Computed values

Task: estimate the r2SCAN result for Tl<sub>2</sub>Ti<sub>2</sub>O<sub>7</sub> (Fd-3m).
Answer: formation energy -2.09 eV per atom

Task: estimate the r²SCAN+U result for Mn<sub>7</sub>Ti<sub>2</sub>O<sub>18</sub> (C2/m).
Answer: formation energy -2.15 eV per atom

Q: What does r2SCAN give for ErBiO4 (P2/c)?
A: The formation energy is -2.24 eV per atom.

Task: estimate the r2SCAN result for Lu<sub>3</sub>Os (Pnma).
Answer: formation energy -0.30 eV per atom

Task: estimate the r²SCANh result for La<sub>6</sub>AgIn<sub>3</sub>Te<sub>2</sub>Se<sub>12</sub> (P3).
Answer: formation energy -1.67 eV per atom

Q: What does r2SCAN give for Cs<sub>2</sub>Na<sub>3</sub>InO<sub>4</sub> (P2<sub>1</sub>/c)?
A: The formation energy is -1.53 eV per atom.

Q: What does PBEsol give for Ti3NbW2C6 (C2/m)?
A: The formation energy is -0.61 eV per atom.

Q: What does r²SCAN+rVV10 give for WBSe3 (P-3m1)?
A: The formation energy is -0.46 eV per atom.

Q: What does r²SCAN+rVV10 give for PbBiHfO4Cl (P21/c)?
A: The formation energy is -2.28 eV per atom.

Task: estimate the r²SCAN+rVV10 result for InSi<sub>2</sub>P (P2<sub>1</sub>/m).
Answer: formation energy -0.13 eV per atom

Q: What does r2SCAN give for Nb2N (Pnnm)?
A: The formation energy is -1.02 eV per atom.
Experiment gives Nb2N (hexagonal, P63/mmc) a formation enthalpy of -248.7 kJ/mol.

Task: estimate the r2SCAN result for ZrW<sub>2</sub>N<sub>4</sub> (P-3m1).
Answer: formation energy -0.53 eV per atom

Q: What does r2SCAN give for LaZn<sub>2</sub> (P6/mmm)?
A: The formation energy is -0.37 eV per atom.
In the lab, LaZn2 (Imma) shows a formation enthalpy of -101.1 kJ/mol (powder, 298 K, solution calorimetry in liquid tin).

Task: estimate the r2SCAN result for Ti<sub>2</sub>TaS<sub>6</sub> (P-31m).
Answer: formation energy -1.41 eV per atom

Task: estimate the r2SCAN result for ScNb<sub>13</sub>N (P4/mmm).
Answer: formation energy -0.23 eV per atom

Task: estimate the HSE06 result for CuHg<sub>2</sub>GaSe<sub>4</sub> (I-42m).
Answer: formation energy -0.46 eV per atom

Q: What does r2SCAN give for ZnGaGeN<sub>3</sub> (P2<sub>1</sub>)?
A: The formation energy is -0.44 eV per atom.

Q: What does r²SCAN+rVV10 give for YTh2Sn2S3 (I4/mmm)?
A: The formation energy is -1.68 eV per atom.

Q: What does r2SCAN give for Ag2CdSnTe4 (I-4)?
A: The formation energy is -0.28 eV per atom.

Task: estimate the r2SCAN result for LaCu<sub>2</sub>P<sub>2</sub> (I4/mmm).
Answer: formation energy -0.83 eV per atom

Q: What does r2SCAN give for AlNbO3 (P-6m2)?
A: The formation energy is -2.95 eV per atom.

Q: What does r²SCAN+D4 give for SbIF<sub>2</sub> (Pca2<sub>1</sub>)?
A: The formation energy is -1.73 eV per atom.

Task: estimate the PBEsol result for Al<sub>3</sub>Si (Pm-3m).
Answer: formation energy 0.08 eV per atom

Task: estimate the r²SCAN+rVV10 result for ScTa<sub>2</sub>S<sub>6</sub> (C2/m).
Answer: formation energy -1.41 eV per atom